Calculated properties

monoclinic MgSnPAs (space group Cc, No. 9); PET-OMat-S (machine-learned potential); Hill shear modulus 25.95 GPa; VRH Young's modulus 66.36 GPa; highest Γ-point phonon frequency of the simulation cell 336.4 cm⁻¹; Poisson's ratio νH in the Hill approximation 0.279; longitudinal sound velocity vl (polycrystalline) 4.702 km/s; transverse sound velocity vt of the polycrystalline aggregate 2.605 km/s
tetragonal SrF2 (space group P4_2/mnm, No. 136); DFT (r2SCAN); V/N 19.4 A^3/atom; vs observed: SrF2 (Fm-3m): volume 16.26 Å³/atom (diffraction)
Ti6Nb2MoNi3 (space group Cmmm); DFT (r2SCAN); mean bond length at the Mo site for 14-fold coordination 2.895 Å
tetragonal WZrTa2Ge2 (space group I4mm, No. 107); r2SCAN-L; theoretical band gap 0.00 eV
zinc blende ZnSe (space group F-43m, No. 216), sheared by +2.25% between the [110] and [001] axes; PET-OMat-S (machine-learned potential); directionally averaged lattice thermal conductivity κL at room temperature 15.42 W/mK; directionally averaged lattice thermal conductivity at room temperature without isotope scattering 16.23 W/mK; vs observed: unstrained ZnSe (F-43m): thermal conductivity 18 W/(m K) (polycrystal, CVD)
tetragonal Zn2LaPtGa (space group I4mm, No. 107); AM05 (remark: doubtful: it includes the strain energy of another functional's geometry); formation energy -0.59 eV per atom
tetragonal In2GeS (space group I-42d, No. 122); DFT (LDA); theoretical band gap 0.00 eV
monoclinic CaNbSbO6 (space group Cm, No. 8); DFT (r2SCAN) (remark: doubtful); harmonic mean of the directional hole effective masses 3.320 m0
monoclinic Mg4Pt3AuGa2 (space group C2, No. 5); DFT (r2SCAN) (remark: without LO-TO splitting); highest Γ-point phonon frequency 291 cm⁻¹
CsRb3Te2 (space group P-4m2); hybrid DFT (HSE06); lattice parameter a 6.127 Å; c 8.665 Å; mass density 3.290 g/cm3; mean NN distance 3.741 Å; mean bond length at the Te site for 8-fold coordination 3.752 Å
hexagonal LiSr2AgSb2 (space group P-6m2, No. 187); MACE-MPA-0 (machine-learned potential); V/N 28.2 A^3/atom
W8AlC3 (space group P422); DFT (r2SCAN); theoretical band gap 0.00 eV